Cr$_{3}$N (space group P6$_{3}$22) / DFT (PBEsol) / density: 7.14 g/cm³ / states at Fermi level: 0.90 per eV per atom
LaMnC (space group P4$_{2}$/mmc) / DFT (PBE) / volume: 18.7 Å³ per atom
RuReO$_{4}$ (space group P2$_{1}$) / r2SCAN meta-GGA / volume: 10.7 Å³ per atom
CsK$_{3}$Au$_{4}$ (space group Pmm2), no spin / r2SCAN meta-GGA / density: 6.25 g/cm³ / cohesive energy: 2.45 eV/atom
rhombohedral stannous telluride / r²SCAN+rVV10 / volume: 31.9 Å³ per atom; vs experiment: SnTe (Fm-3m): volume 31.11 Å³/atom (diffraction)
trisodium arsenide (space group P6$_{3}$/mmc) / AFQMC on cohesion (against r²SCAN) / correction by AFQMC to the cohesive energy: -0.01 eV per atom
alpha-zinc aluminum sulfide / DFT (PBEsol) / density: 3.32 g/cm³; vs experiment: density 3.3 g/cm³ (spinel, experimental density)
VCoGe (space group Pnma), no spin / r2SCAN meta-GGA / volume: 12.6 Å³ per atom
Li$_{5}$BO$_{4}$ (space group Pmmn) / DFT (PBE) / calculated band gap: 5.37 eV
Tb$_{2}$Ir$_{2}$CuSi (space group C2/m) / the learned potential PET-OMat, at its own relaxed structure and not DFT's / volume in a learned potential, at its own relaxed structure: 17.27 Å³ per atom / formation energy in a learned potential, at its own relaxed structures: -0.752 eV per atom / energy above rivals in a learned potential, at its own relaxed structures: 74 meV per atom
La$_{2}$NiAlO$_{6}$ (space group C2/m), u: 12.0, double counting: following, kelvin: 600 / PBEsol+DMFT at 600 K with U = 12 eV / magnetic ions' share of the states at the poorer edge of the gap by DMFT, taken as 0 if there is no gap or a wide band sets it: 44 %
barium bismuth tantalate (space group I4/mmm) / r2SCAN meta-GGA / magnetic moment: 0.00 μB per atom
VTcI6 (space group P42/m) / r²SCAN+rVV10 / largest altermagnetic splitting: 0.42 eV / mean altermagnetic splitting: 0.135 eV / lead of the best altermagnetic order over the best other: 1.3 meV per magnetic atom
neodymium orthoarsenate (space group I4$_{1}$/amd) / r2SCAN meta-GGA (remark: 4f moments left out) / magnetic moment: 0.00 μB per atom
Sb2Te3 (space group P4/m) / r²SCAN+D4 / calculated band gap: 0.00 eV; vs experiment: Sb2Te3 (R-3m): band gap 0.28 eV
C15 ZrV2 (space group Fd-3m) / DFT (PBE) / bulk modulus: 140 GPa; vs experiment: bulk modulus 135.1 GPa (resonant ultrasound spectroscopy)